DFT results

compound	space group	system	measured	method	remark	result
GePt2Si	Cm, No. 8	-	-	DFT-LDA	-	ρ 13.35 g/cm^3; mean nearest-neighbour distance 2.427 Å; lattice constant a 11.94 Å; cell parameter along the b axis 7.257 Å; c-axis lattice parameter 5.636 Å; conventional unit-cell parameter β 90.17 degrees
δ-AlHO2	Pmn21, No. 31	-	density = 3.533 g/cm³ (δ), a = 2.83 Å (single crystal, 295 K, single-crystal X-ray diffraction, on the paper's own axes)	r2SCAN meta-GGA	-	ρ 3.532 g/cm^3; mean nearest-neighbour distance 1.358 Å; lattice constant a 2.832 Å; cell parameter along the b axis 4.225 Å; c-axis lattice parameter 4.714 Å; mean bond length between the Al site and its 6 nearest neighbours 1.924 Å
HfSi4Zr3	Pm, No. 6	-	-	DFT-LDA	-	ρ 6.943 g/cm^3; mean nearest-neighbour distance 2.570 Å; lattice constant a 6.882 Å; cell parameter along the b axis 3.749 Å; c-axis lattice parameter 10.47 Å; conventional unit-cell parameter β 90.00 degrees
Ru3Ni2	P4/mmm	-	-	DFT (PBE)	-	ρ 10.99 g/cm^3; mean nearest-neighbour distance 2.600 Å; lattice constant a 2.631 Å; c-axis lattice parameter 18.36 Å; mean bond length between the Ru site and its 12 nearest neighbours 2.627 Å
As3BGaIn	P3m1, No. 156	-	-	DFT (PBEsol)	-	ρ 5.453 g/cm^3; mean nearest-neighbour distance 2.302 Å; lattice constant a 3.890 Å; c-axis lattice parameter 9.763 Å; avg. 1NN shell distance (As site) 2.382 Å
AlAuCo	P3m1, No. 156	-	-	DFT (PBEsol)	-	ρ 11.09 g/cm^3; mean nearest-neighbour distance 2.511 Å; lattice constant a 2.815 Å; c-axis lattice parameter 6.174 Å; mean bond length between the Au site and its 12 nearest neighbours 2.775 Å
CuBO2	I-42d	-	-	DFT (PBE)	-	ρ 5.339 g/cm^3; mean nearest-neighbour distance 1.662 Å; lattice constant a 4.370 Å; c-axis lattice parameter 6.929 Å; mean bond length between the Cu site and its 4 nearest neighbours 2.137 Å
F6HfZn	Fm-3m, No. 225	-2.4% (110) biaxial strain	-	DFT (PBE)	-	ρ 4.519 g/cm^3; mean nearest-neighbour distance 1.996 Å; smallest first-neighbour distance of zinc 1.971 Å; largest Zn–ligand distance in the first coordination shell 2.058 Å; out-of-plane strain normal to (110) 2.538 %
β-trisilicon tetranitride	-	initialized in the P63 phase	density = 3.19 g/cm³ (β, hexagonal, theoretical density), a = 7.608, c = 2.911 Å (hexagonal, 298 K, hexagonal form with the shorter c axis)	DFT (PBEsol)	-	ρ 3.176 g/cm^3; mean nearest-neighbour distance 1.737 Å; lattice constant a 7.628 Å; c-axis lattice parameter 2.912 Å; minimum nearest-neighbour distance for Si 1.734 Å
Au10BaSr	P6/mmm, No. 191	-1.6% strain applied along the [0001] axis	-	DFT (PBEsol)	-	ρ 14.48 g/cm^3; mean lateral strain ε_lat 0.705 %
HfS8TaV2	P2/m, No. 10	-	-	DFT-LDA	-	ρ 5.673 g/cm^3; mean nearest-neighbour distance 2.341 Å; lattice constant a 6.043 Å; cell parameter along the b axis 3.281 Å; c-axis lattice parameter 10.60 Å; conventional unit-cell parameter β 90.17 degrees
Na4AgInH8	Cmmm	-	-	DFT (PBE)	-	ρ 2.516 g/cm^3; mean nearest-neighbour distance 2.040 Å; lattice constant a 6.446 Å; cell parameter along the b axis 6.454 Å; c-axis lattice parameter 10.24 Å; mean bond length between the Na site and its 8 nearest neighbours 2.639 Å
Al4C4Hf	P-3m1, No. 164	-	-	DFT (PBE)	-	ρ 5.224 g/cm^3; mean nearest-neighbour distance 2.044 Å; lattice constant a 3.338 Å; c-axis lattice parameter 22.03 Å; mean bond length between the Hf site and its 6 nearest neighbours 2.355 Å
ScGaAlN3	P3m1	-	-	DFT (PBEsol)	-	ρ 5.266 g/cm^3; mean nearest-neighbour distance 2.106 Å; lattice constant a 3.023 Å; c-axis lattice parameter 7.320 Å; mean bond length between the Ga site and its 6 nearest neighbours 2.126 Å
F3FeRb	Pm-3m, No. 221	-	a = 4.172 Å (cubic perovskite)	DFT (PBEsol)	not the ground state	ρ 4.663 g/cm^3; mean nearest-neighbour distance 2.238 Å; lattice constant a 4.133 Å; mean bond length between the Fe site and its 6 nearest neighbours 2.067 Å
Cd3N	P6322, No. 182	-	-	DFT (PBE)	doubtful	ρ 7.670 g/cm^3
cubic perovskite lanthanum aluminum oxide	-	-3% strain applied along the [110] axis	unstrained LaAlO3 (pseudocubic perovskite, R-3c): density = 6.51 g/cm³ (single crystal, 298 K)	DFT (PBE)	-	ρ 6.481 g/cm^3; mean nearest-neighbour distance 2.041 Å; smallest first-neighbour distance of aluminum 1.885 Å; largest Al–ligand distance in the first coordination shell 1.930 Å; mean lateral strain ε_lat 0.698 %
C2NbSi	P-4m2, No. 115	-	-	DFT (PBE)	-	ρ 4.820 g/cm^3; mean nearest-neighbour distance 1.974 Å; lattice constant a 3.215 Å; c-axis lattice parameter 4.835 Å; mean bond length between the Nb site and its 4 nearest neighbours 2.095 Å
beta-NiZn	Pm-3m	-	a = 2.92 Å (β, cP2)	DFT (PBEsol)	-	ρ 9.000 g/cm^3; mean nearest-neighbour distance 2.459 Å; lattice constant a 2.839 Å; mean bond length between the Ni site and its 8 nearest neighbours 2.459 Å
C5Si5SnTi	P3m1, No. 156	-	-	rev-vdW-DF2	-	ρ 4.099 g/cm^3; mean nearest-neighbour distance 1.984 Å; lattice constant a 3.096 Å; c-axis lattice parameter 17.91 Å; avg. 1NN shell distance (Ti site) 2.683 Å
Al3HgNi12	P4/mmm, No. 123	-	-	DFT (PBE)	-	ρ 8.661 g/cm^3; mean nearest-neighbour distance 2.516 Å; lattice constant a 3.614 Å; c-axis lattice parameter 14.47 Å; mean bond length between the Hg site and its 12 nearest neighbours 2.643 Å
AsB4N3	P3m1, No. 156	-	-	DFT (PBEsol)	-	ρ 4.460 g/cm^3; mean nearest-neighbour distance 1.618 Å; lattice constant a 2.701 Å; c-axis lattice parameter 9.439 Å; mean bond length between the As site and its 4 nearest neighbours 1.974 Å
Ba6O10SiTi	I-42m, No. 121	-	-	DFT (PBEsol)	-	ρ 5.745 g/cm^3; mean nearest-neighbour distance 2.157 Å; lattice constant a 7.281 Å; c-axis lattice parameter 11.56 Å; mean bond length between the Ti site and its 4 nearest neighbours 1.804 Å
RbLaSn2O6	I-42m	-	-	DFT (PBEsol)	-	ρ 6.876 g/cm^3; mean nearest-neighbour distance 2.180 Å; lattice constant a 5.693 Å; c-axis lattice parameter 8.312 Å; mean bond length between the Rb site and its 8 nearest neighbours 2.813 Å
LiCuSb	P63mc	-	-	DFT (PBEsol)	-	ρ 6.084 g/cm^3; mean nearest-neighbour distance 2.628 Å; lattice constant a 4.340 Å; c-axis lattice parameter 6.434 Å; mean bond length between the Cu site and its 7 nearest neighbours 2.656 Å
Ag2O6SnW	R-3, No. 148	-	-	r2SCAN meta-GGA	-	ρ 8.464 g/cm^3; mean nearest-neighbour distance 2.034 Å; lattice constant a 5.517 Å; c-axis lattice parameter 13.71 Å; avg. 1NN shell distance (Ag site) 2.521 Å
HfPtSSe3	P3m1	-	-	PBE+D3(BJ)	-	ρ 8.088 g/cm^3; mean nearest-neighbour distance 2.548 Å; lattice constant a 3.690 Å; c-axis lattice parameter 11.19 Å; mean bond length between the Hf site and its 6 nearest neighbours 2.610 Å
CuSnO2	P4/nmm	-	-	DFT (PBEsol)	-	ρ 5.634 g/cm^3; mean nearest-neighbour distance 2.091 Å; lattice constant a 3.804 Å; c-axis lattice parameter 8.727 Å; mean bond length between the Cu site and its 4 nearest neighbours 1.958 Å
HfN2Ti	C2/m, No. 12	-	-	r2SCAN meta-GGA	-	ρ 9.920 g/cm^3; mean nearest-neighbour distance 2.152 Å; lattice constant a 10.29 Å; cell parameter along the b axis 3.106 Å; c-axis lattice parameter 5.413 Å; conventional unit-cell parameter β 99.99 degrees
AuB4C4Li3	P2/m, No. 10	-	-	DFT (PBE)	-	ρ 4.925 g/cm^3; mean nearest-neighbour distance 1.845 Å; lattice constant a 4.813 Å; cell parameter along the b axis 2.757 Å; c-axis lattice parameter 7.976 Å; conventional unit-cell parameter β 100.1 degrees
niobium monophosphide	P-6m2, No. 187	-	NbP (α): density = 6.4 g/cm³ (X-ray)	DFT (PBEsol)	-	ρ 6.609 g/cm^3; mean nearest-neighbour distance 2.523 Å; lattice constant a 3.290 Å; c-axis lattice parameter 3.321 Å; mean bond length between the Nb site and its 6 nearest neighbours 2.523 Å
trihafnium tetranitride	I-43d, No. 220	+1.6% (001) biaxial strain	unstrained Hf3N4 (cubic (c-Hf3N4), I-43d): density = 13.06 g/cm³	DFT (PBEsol)	-	ρ 9.260 g/cm^3; mean nearest-neighbour distance 2.038 Å; smallest first-neighbour distance of nitrogen 2.037 Å; largest N–ligand distance in the first coordination shell 2.054 Å; out-of-plane strain normal to (001) -2.835 %